Formula & Symmetry & Case & Theory & Remark & Result & expt. \\
\hline
hexagonal TlAuS2 & P63/mmc, hexagonal & - & DFT-HSE06 & - & theoretical band gap 0.0 eV & - \\
B2 TiRu & - & +1.6% biaxial strain parallel to (110) & DFT-r2SCAN & - & density of states N(E) averaged over approximately EF ± 0.2 eV 0.240 states/eV per atom; average Fermi velocity 6.535 10⁵ m/s; energy difference ΔE with respect to the unstrained lattice 8.662 meV atom⁻¹; average in-plane stress (σxx + σyy)/2 (tensile > 0) 5.813 GPa & - \\
trigonal Mg2SiO4 (magnesium orthosilicate) & P-3m1, trigonal & - & DFT-PBEsol & - & volume per atom 10 A^3/atom & Mg2SiO4 (Pnma): volume 10.37 Å³/atom (295 K, diffraction) \\
ZrNb5N6 & Cmmm & - & DFT-r2SCAN & - & density of states N(E) averaged over approximately EF ± 0.4 eV 0.431 states/eV per atom & - \\
NbWS3Se & - & free-standing 2D crystal & DFT-r2SCAN & doubtful & work function φ 6.0 eV & - \\
BaSr2O3 & P-3m1 & - & SevenNet-l3i5 (machine-learned potential) & - & E_form -2.6 eV atom⁻¹ & - \\
Pt4Au3 & R3m & +3% uniaxial strain along [0001] & DFT (LDA) & - & lattice constant a 2.760 Å; unit cell dimension c 50.08 Å; density 20.67 g/cc; average nearest-neighbour interatomic distance 2.760 Å; shortest Pt–neighbor distance in the first coordination shell 2.760 Å; largest Pt–ligand distance in the first coordination shell 2.890 Å & - \\
tetragonal Pt2CuAl6 & I4/mmm, tetragonal & -0.75% biaxial strain parallel to (001) & revPBE & - & density of states N(E) averaged over approximately EF ± 0.2 eV 0.361 states/eV per atom & - \\
tetragonal ordered Ga2P0.5Sb0.5Bi & I-42m, tetragonal & - & PBE+D3 & without LO-TO splitting & ω_max(Γ) 321 cm^-1 & - \\
tetragonal ordered Mg0.4Cd0.2Hg0.4S & I-4m2, tetragonal & - & DFT (LDA) & - & reciprocal of the direction-averaged inverse hole effective mass 0.330 m_0 & - \\
monoclinic WMo2N3 & C2/m, monoclinic & +6.75% [001]/[010] shear strain & DFT-PBE & - & average nearest-neighbour interatomic distance 2.131 Å; shortest W–neighbor distance in the first coordination shell 2.126 Å; largest W–ligand distance in the first coordination shell 2.232 Å & - \\
Mo4S3Te5 & Cm & -1.5% uniaxial strain along [100] & rev-vdW-DF2 & - & volume per atom 22 A^3/atom & - \\
rhombohedral Ga2NP & R3m, rhombohedral & uniaxially strained by -1.6% along [0001] & DFT-PBEsol & - & average lateral strain 0.381 % & - \\
rhombohedral V7Fe6 & R-3m, rhombohedral & - & PET-OMat-S (machine-learned potential) & - & lowest optical-branch frequency at the BZ center (negative for an imaginary mode) 102.3 cm^-1 & - \\
cubic BaBrI & F-43m, cubic & 4 GPa & PBE0 & - & theoretical min. direct gap 5.718 eV & BaBrI (Pnma) at ambient pressure: band gap 5.58 eV (measured exciton peak) \\
WHf2SnS8 & C2/m & - & PET-OMAD-S (machine-learned potential) & - & lowest optical-branch frequency at the BZ center (negative for an imaginary mode) 47.88 cm^-1 & - \\
hexagonal ordered BaCuP0.5Sb0.5 & P-6m2, hexagonal & +1% biaxial strain parallel to (0001) & DFT-PBE & - & theoretical band gap 0.0 eV & - \\
rhombohedral CuZn2GaSe4 & R3m, rhombohedral & +1% biaxial strain parallel to (0001) & DFT-r2SCAN & - & strain perpendicular to the (0001) plane -0.663 % & - \\
cubic BaCu & Pm-3m, cubic & - & DFT-PBE & - & density of states N(E) averaged over approximately EF ± 0.2 eV 0.966 states/eV per atom; average Fermi velocity 5.103 10⁵ m/s; relative energy vs. the P63/mmc polymorph 141.2 meV atom⁻¹ & - \\
tetragonal Pd12ZnAl3 & P4/mmm, tetragonal & - & PET-OMat-S (machine-learned potential) & - & bulk modulus K 155 GPa & - \\
rutile-type zirconium oxide & P42/mnm, tetragonal & - & PET-MAD-S 1.6 (machine-learned potential) & without LO-TO splitting & ω_max(Γ) 774 cm^-1 & ZrO2 (monoclinic, P21/c): highest zone-centre phonon 757 cm⁻¹ (highest Raman-active mode, Raman spectroscopy) \\
tetragonal ordered Ba0.5Ca0.5WO4 & I-4, tetragonal & cell parameters taken from BaSrW2O8 & DFT (LDA) & doubtful & reciprocal of the direction-averaged inverse hole effective mass 2.401 m_0 & - \\
trigonal Zn3SeTe2 & P3m1, trigonal & - & MACE-MPA-0 (machine-learned potential) & - & volume per atom 28 A^3/atom & - \\
monoclinic WVO4 & P2/c, monoclinic & - & DFT-PBE & - & total magnetic moment per atom 0.5 μ_B/atom & - \\
MgCo2O4 & Pmmn & -2.4% biaxial strain in the (100) plane & DFT-r2SCAN & - & volume per atom 9 A^3/atom & - \\
ferroelectric lithium tantalate & R3c, rhombohedral & - & DFT-r2SCAN & - & volume per atom 11 A^3/atom & volume 10.56 Å³/atom (diffraction) \\
tetragonal NaCuO & I4/mmm, tetragonal & -4.5% biaxial strain parallel to (100) & DFT-PBE & - & energy difference ΔE with respect to the unstrained lattice 17.55 meV atom⁻¹; average in-plane stress (σxx + σyy)/2 (tensile > 0) -4.074 GPa & - \\
orthorhombic AuIn4 & Ccce, orthorhombic & - & DFT-PBEsol & - & E_form -0.1 eV atom⁻¹ & - \\
tetragonal YH2F & P4/mmm, tetragonal & 1.5 GPa & HSE06@PBE & - & theoretical band gap 3.7 eV & - \\
monoclinic In2GaAl3As6 & Cm, monoclinic & +1% biaxial strain parallel to (010) & DFT-PBE & - & energy difference ΔE with respect to the unstrained lattice 1.928 meV atom⁻¹; average in-plane stress (σxx + σyy)/2 (tensile > 0) 1.228 GPa & - \\
orthorhombic ordered Ga0.5Al0.5P0.5Sb0.5 & Pmm2, orthorhombic & - & DFT (LDA) & - & E_form -0.3 eV atom⁻¹ & - \\
rhombohedral B6N5P & R32, rhombohedral & 2 GPa & rev-vdW-DF2 & - & reciprocal of the direction-averaged inverse hole effective mass 0.453 m_0 & - \\